DFT results

According to PET-OMat-S (machine-learned potential), C2HfMoV (#160) has a lowest optical phonon frequency at Γ (imaginary shown as negative) of 105.6 cm-1.
At the GGA-PBE level, GePt3Si3Ti (#6) (ε_[010] = -2%, uniaxial) shows a DOS near E_F (about ±0.2 eV) of 0.579 states/eV per atom, an energy difference ΔE with respect to the unstrained lattice of 2.287 meV atom⁻¹ and an axial stress under uniaxial loading (tensile positive) of -2.132 GPa.
According to GGA-PBE, V7Ru6P8 (P6/m) has a largest single-site spin moment (m_max) of 0.930 Bohr magnetons.
According to SevenNet-0 (machine-learned potential), IrMn3N (#221) ((001) plane strained biaxially by -0.5%) has an energy difference ΔE with respect to the unstrained lattice of 0.175 meV atom⁻¹ and an avg. in-plane stress (+ = tension) of -0.465 GPa.
According to revPBE, Fe2NF (R-3m) has a DOS near E_F (about ±0.2 eV) of 0.644 states/eV per atom, a Fermi velocity averaged over the Fermi surface of 2.298 10⁵ m/s, an electron spin polarization in an energy window around E_F of -46.95 % and a largest single-site spin moment (m_max) of 1.380 Bohr magnetons.
According to LDA, Ti3Ta3Ru4Cu2 (P-3m1) (remark: doubtful: the average over energy may be far from the value at the Fermi level itself, and can even change the other way) has a DOS near E_F (about ±0.4 eV) of 0.622 states/eV per atom.
According to GGA-PBE, Zr3GeO8 (I-42m) (-1.6% biaxial strain in the (001) plane) has a unit-cell edge length a of 4.961 angstrom, a unit-cell edge length c of 10.70 angstrom, a mass density of 5.981 g cm⁻³, a mean nearest-neighbour distance of 1.945 angstrom, a shortest Zr nearest-neighbour distance of 2.034 angstrom and a distance from zirconium to the furthest atom in its first coordination sphere of 2.206 angstrom. Experimentally, unstrained Zr3GeO8 (I-42m) has a = 5.005, c = 10.452 Å (diffraction).
According to GGA-PBE, GeSi2 (#164) ((0001) plane strained biaxially by +2.4%) has a calculated minimum direct band gap of 0.714 eV.
According to GGA-PBE, GeSi10Sn (#8) has a calculated band gap of 0.30 eV.
According to MACE-MPA-0 (machine-learned potential), Ba2HfO6Zr (#123) has a V/N of 15.1 Å³/atom.
According to LDA, MnP-type NiSi (Pnma) (-0.8% biaxial strain in the (001) plane) has an energy difference ΔE with respect to the unstrained lattice of 1.614 meV atom⁻¹ and an avg. in-plane stress (+ = tension) of -2.821 GPa.
According to SCAN, A15 Cr3Si (under an applied pressure of 8 GPa) has a V/N of 10.8 Å³/atom. In the lab, Cr3Si (Pm-3n) at ambient pressure shows a volume of 11.81 Å³/atom (diffraction).
According to PBE+U, FeNi3Ge2O8 (P21/c) has a largest single-site spin moment (m_max) of 3.740 Bohr magnetons.
At the PBEsol+D3(BJ) level, beta-Si3N4 (P63/m) shows a calculated minimum direct band gap of 4.285 eV. Experimentally, Si3N4 (Fd-3m) has a band gap of 4.85 eV (powder, soft X-ray emission and absorption).
At the GGA-PBEsol level, Bi2O2Se (#139) ((001) plane strained biaxially by -1.6%) (remark: without LO-TO splitting) shows a top zone-centre optical mode of 454 cm-1.
According to r²SCAN, N3TaTiV (#44) has a DOS near E_F (about ±0.2 eV) of 0.539 states/eV per atom.
At the GGA-PBE level, CuMgO3Zn (#156) (with the lattice vectors of MgCdZnO3) shows a DOS near E_F (about ±0.2 eV) of 0.538 states/eV per atom, an electron spin polarization in an energy window around E_F of -63.98 % and a largest single-site spin moment (m_max) of 0.531 Bohr magnetons.
According to GGA-PBEsol, AlGaIn2O6 (#8) has a lowest optical phonon frequency at Γ (imaginary shown as negative) of 68.98 cm-1, a mean electronic dielectric constant ε_∞ of 4.387 and a long-wavelength index of refraction (isotropic average) of 2.094.
According to r²SCAN, HgPt (#123) has a V/N of 17.8 Å³/atom. Measurements on it find a volume of 16.88 Å³/atom (diffraction).
According to PET-MAD-S 1.6 (machine-learned potential), SnPb3 (P-4m2) has an elastic constant C44 of 16.32 GPa, a Hill-averaged Poisson ratio of 0.337, a polycrystalline P-wave velocity of 2.563 km s⁻¹, a transverse elastic wave velocity in the polycrystal of 1.271 km s⁻¹ and a Debye temperature (elastic) of 124.4 K.
According to r²SCAN, CoCu4O3 (#46) has a magnetic moment of 0.38 μB per atom.
At the HSE06@PBE level, AlAs2Ga (#8) shows a calculated minimum direct band gap of 1.694 eV.
At the GGA-PBE level, O6RuSr2Ti (#87) (-3% biaxial strain in (110), no Poisson relaxation) shows a DOS near E_F (about ±0.2 eV) of 0.550 states/eV per atom, an energy difference ΔE with respect to the unstrained lattice of 32.72 meV atom⁻¹ and an avg. in-plane stress (+ = tension) of -15.25 GPa.
At the GGA-PBEsol level, Ga3InO6 (#146) (ε_[0001] = -0.75%, uniaxial) (remark: doubtful) shows a hole effective mass (harmonic mean over directions) of 1.553 m_0.
According to GGA-PBEsol, CCrInSc (#187) has a ΔH_f of -0.31 eV per atom.
At the WC+SOC level, rock-salt AgCl ((111) plane strained biaxially by +2.4%) shows a calculated band gap of 0.61 eV. Experimentally, unstrained AgCl (Fm-3m) has a band gap of 3.2 eV (indirect).
At the GGA-PBE level, a two-dimensional crystal of Ga2SSe (biaxial in-plane strain ε = +3%) (remark: doubtful) shows a hole effective mass (harmonic mean over directions) of 2.361 m_0.
At the HSE06 level, a sheet of PbTiBr6 (+3.2% uniaxial strain along a shortest lattice vector, other dimensions held) shows a calculated minimum direct band gap of 2.425 eV.
At the GGA-PBEsol level, Al5N8Sc3 (#8) (with the lattice vectors of Ga3Al5N8) shows a mean nearest-neighbour distance of 1.871 angstrom and a mean distance d_avg of the 4 nearest atoms from the Sc site of 2.005 angstrom.
According to GGA-PBEsol, BiMgO5V (#14) ((001) plane strained biaxially by +1.6%) has a unit-cell edge length a of 5.399 angstrom, a cell length b of 11.73 angstrom, a unit-cell edge length c of 7.792 angstrom, a mass density of 5.351 g cm⁻³, a mean nearest-neighbour distance of 1.855 angstrom and a shortest V nearest-neighbour distance of 1.690 angstrom. Experimentally, BiMgO5V (P21/c) has a = 5.305 Å (single crystal, single-crystal X-ray diffraction, on the paper's own axes). Experimentally, unstrained BiMgO5V (P21/c) has a density of 5.455 g/cm³ (powder, calculated from X-ray cell, X-ray diffraction).
According to GGA-PBE, HfS8Ti3 (#115) (with the lattice vectors of HfZr3S8) has a mean nearest-neighbour distance of 2.489 angstrom and a mean distance d_avg of the 4 nearest atoms from the Ti site of 2.476 angstrom.
At the PET-OMat-S (machine-learned potential) level, Al3PtRu4Ti2 (#160) (ε_[0001] = -1.5%, uniaxial) shows an energy difference ΔE with respect to the unstrained lattice of 2.723 meV atom⁻¹ and an axial stress under uniaxial loading (tensile positive) of -4.165 GPa.